SevenNet-0 (machine-learned potential) run on Zn2Ti3O8 (space group R-3m), (0001)-oriented surface, 4.7 Å slab finished: specific surface energy = 0.3 J/m²
PBEsol run on CoAg (space group R-3m) finished: a-axis length = 2.669 Å, c-axis length = 13.31 Å, density = 10.12 g/cm³, mean nearest-neighbour distance = 2.669 Å, average nearest-neighbor distance around Ag (CN = 12) = 2.685 Å
LDA run on monoclinic molybdenum ditelluride, ultrathin sheet, 1-layer slab finished: work function = 4.7 eV; vs experiment: MoTe2 (1T' (monoclinic), P21/m): work function = 4.5 eV (film, UPS)
PBE+D3 run on BaSi2 (space group P4332) (remark: doubtful: it includes the strain energy of another functional's geometry) finished: formation enthalpy = -0.4 eV per atom; vs experiment: BaSi2 (Pnma): formation enthalpy = -140 kJ/mol (powder, Knudsen effusion vapour pressures)